{"compound": "Al₈Co₃Cu₃Ni₂", "space_group": "No. 25", "system": "external pressure of 10 GPa", "method": "DFT-LDA", "DOS near E_F (about ±0.4 eV) [states/eV per atom]": 0.386, "spin polarization ratio near the Fermi energy [%]": 1.78}
{"compound": "D022 Pd₃Ta", "measured": "formation enthalpy = -144.4 kJ/mol (direct synthesis calorimetry at 1473 K)", "method": "revTPSS", "remark": "doubtful: it includes the strain energy of another functional's geometry", "formation energy per atom [eV per atom]": -0.48}
{"compound": "ordered WS₁.₂₅Se₀.₇₅", "space_group": "No. 6", "system": "ordered, space group Pm, 55% unlike pairs", "method": "PBE+D3(BJ)", "mean atomic volume [Å³/atom]": 18.4}
{"compound": "β-indium monoselenide", "space_group": "No. 194", "system": "(0001) in-plane biaxial strain of -3%", "method": "PET-OMAD-S+D3(BJ) (machine-learned potential)", "mean atomic volume [Å³/atom]": 26.3}
{"compound": "AgCoCu₄", "space_group": "No. 166", "method": "GGA-PBEsol", "lattice constant a [Å]": 3.686, "cell length c [Å]": 22.27, "ρ [g/cm^3]": 8.001, "avg. NN distance r_NN [Å]": 2.374}
{"compound": "CeO2", "space_group": "P42/mnm", "measured": "CeO2 (fluorite, Fm-3m): bulk modulus = 204 GPa (300 K)", "method": "GGA-PBE", "bulk modulus B_0 [GPa]": 131}
{"compound": "O₈SiZr₃", "space_group": "No. 10", "method": "HSE06@PBE", "calculated smallest valence-to-conduction band gap at the same k-point [eV]": 4.650}
{"compound": "TaSbSe5", "space_group": "I4mm", "method": "GGA-PBE", "mean atomic volume [Å³/atom]": 47.0}
{"compound": "B₂La", "space_group": "No. 139", "method": "GGA-PBE", "mean atomic volume [Å³/atom]": 19.0}
{"compound": "rock-salt strontium telluride", "system": "(001) in-plane biaxial strain of -1.6%", "method": "r2SCAN meta-GGA", "hole effective mass m_h* harmonically averaged over directions [m_0]": 0.373, "energy relative to the unstrained structure [meV atom⁻¹]": 6.077, "average of the two in-plane principal stresses (tension taken as positive) [GPa]": -1.614}
{"compound": "TlBr", "system": "sheet, +3.2% biaxial strain in its plane", "method": "GGA-PBE", "energy relative to the unstrained structure [meV atom⁻¹]": 8.139, "mean in-plane 2D stress (positive = tensile) [N/m]": 0.678}
{"compound": "SnCu", "space_group": "R-3m", "method": "GGA-PBE", "DOS near E_F (about ±0.2 eV) [states/eV per atom]": 0.397}
{"compound": "Sc2NbSbO8", "space_group": "Cm", "method": "GGA-PBEsol", "electron band mass [m_0]": 0.97}
{"compound": "MnNiO₄Pd₂", "space_group": "No. 12", "system": "cell parameters taken from Pd₂CoNiO₄", "method": "r2SCAN meta-GGA", "DOS near E_F (about ±0.2 eV) [states/eV per atom]": 0.270, "spin polarization ratio near the Fermi energy [%]": 36.18, "largest atomic spin magnetic moment [Bohr magnetons]": 2.688}
{"compound": "AgAu₄Sb", "space_group": "No. 187", "method": "revTPSS", "DOS near E_F (about ±0.2 eV) [states/eV per atom]": 0.294}
{"compound": "ScAlO3 perovskite", "space_group": "Pnma", "system": "-1.2% biaxial strain in the (001) plane", "method": "rigid-ion Morse (force field)", "energy relative to the unstrained structure [meV atom⁻¹]": 3.898, "average of the two in-plane principal stresses (tension taken as positive) [GPa]": -5.599}
{"compound": "WHfSi2O8", "space_group": "Imm2", "method": "r2SCAN meta-GGA", "formation energy per atom [eV per atom]": -2.75}
{"compound": "GeSi₃Sn₂", "space_group": "No. 156", "method": "PET-OMat-S (machine-learned potential)", "remark": "without LO-TO splitting", "maximum zone-center phonon frequency (no LO-TO splitting) [cm-1]": 438}
{"compound": "CrFeGeSi", "space_group": "No. 4", "system": "(100) in-plane biaxial strain of -0.5%", "method": "DFT-LDA", "net magnetization [Bohr magnetons per atom]": 0.38}
{"compound": "rock-salt tin arsenide", "space_group": "No. 225", "method": "vdW-DF-C09", "formation energy per atom [eV per atom]": -0.13}
{"compound": "Ga₂InO₆Sc", "space_group": "No. 146", "method": "SevenNet-l3i5 (machine-learned potential)", "bulk modulus B_0 [GPa]": 160}
{"compound": "CaF2-type cobalt disilicide", "method": "PET-OMat-S (machine-learned potential)", "remark": "without LO-TO splitting", "maximum zone-center phonon frequency (no LO-TO splitting) [cm-1]": 342}
{"compound": "Al₃AuLa", "space_group": "No. 107", "system": "external pressure of 3 GPa", "measured": "Al3AuLa (I4mm) at ambient pressure: a = 4.366 Å (295 K)", "method": "GGA-PBEsol", "lattice constant a [Å]": 4.292, "cell length c [Å]": 10.77, "ρ [g/cm^3]": 6.982, "avg. NN distance r_NN [Å]": 2.633, "shortest center-to-vertex distance in the La coordination polyhedron [Å]": 3.193, "longest La–neighbour distance in the first coordination sphere [Å]": 3.915}
{"compound": "zinc silicon phosphide", "space_group": "No. 160", "method": "rev-vdW-DF2", "DOS near E_F (about ±0.2 eV) [states/eV per atom]": 0.127}